Na₂TaNbO₄ [Pmma, #51] | r2SCAN | density: 7.35 g/cm³ | energy above competing phases: 4 meV/atom | cohesive energy: 5.94 eV/atom
Dy₂IrAg [Fm-3m, #225] | PBEsol | resistivity at 300 K of a square wire 8 nm wide: 27.5 μΩ cm
PtTe₅ [C2/m, #12] | r²SCAN+rVV10 | density: 8.01 g/cm³ | energy above competing phases: 66 meV/atom | cohesive energy: 3.25 eV/atom | states at Fermi level: 0.31 per eV per atom
ThZrSe6 [Pm] | r²SCAN+rVV10 | shear modulus: 18 GPa | Young's modulus: 46 GPa
Al₂CTe [I-42d, #122] | HSE06 | formation energy: -0.25 eV/atom
CdAlSiAs3 [Cm] | r²SCAN+rVV10 | bulk modulus: 72 GPa
Sn₄SbTe₇ [P-3m1, #164] | r²SCAN+rVV10 | density: 6.43 g/cm³ | energy above competing phases: 5 meV/atom | cohesive energy: 3.07 eV/atom | states at Fermi level: 0.45 per eV per atom
Ag₃Cu₃Cd₃Sb₄S₁₂ [R3, #146] | r2SCAN | formation energy: -0.39 eV/atom
Mn₃Sn [Cmcm, #63] | r2SCAN (remark: the magnetic order is undecided) | largest atomic moment: 3.85 μB | magnetisation: 0.00 T | size of the spin polarisation at Fermi level: 0.00 % | lead of parallel spins over the best other order: -30.7 meV per magnetic atom; vs expt.: Mn3Sn (P63/mmc): ordered moment 2.54 μB (single crystal, for Mn, single-crystal neutron diffraction at 300 K)
Sc7Ni2Ga [P42/nmc] | r2SCAN | volume: 20.0 Å³/atom
InPb₃Bi [Cm, #8] | PBEsol | logarithmic mean energy of the phonons that couple, with spin-orbit coupling: 4.4 meV | London penetration depth without defects, with spin-orbit coupling: 50 nm | coherence length without defects, with spin-orbit coupling: 56 nm | spread of the superconducting gap over the Fermi surface, with spin-orbit coupling: 19 % | product of λ and the phonons' mean square energy, with spin-orbit coupling: 48 meV²
Cs₂KAgAl₄O₈ [P-1, #2], temperature: 300 | Boltzmann equation in PET-MAD, on a structure that the potential relaxed and DFT didn't | mean lattice thermal conductivity at 300 K by the Boltzmann equation in a learned potential: 1.21 W/(m K) | lattice thermal conductivity in its best direction at 300 K by the Boltzmann equation in a learned potential: 1.67 W/(m K) | lattice thermal conductivity in its worst direction at 300 K by the Boltzmann equation in a learned potential: 0.42 W/(m K) | ratio of the best direction's lattice thermal conductivity to the worst's at 300 K by the Boltzmann equation in a learned potential: 3.99 | mean lattice thermal conductivity with one isotope of each element at 300 K by the Boltzmann equation in a learned potential: 1.21 W/(m K) | mean width of the phonons, as a share of their frequency, at 300 K by the Boltzmann equation in a learned potential: 3.29 %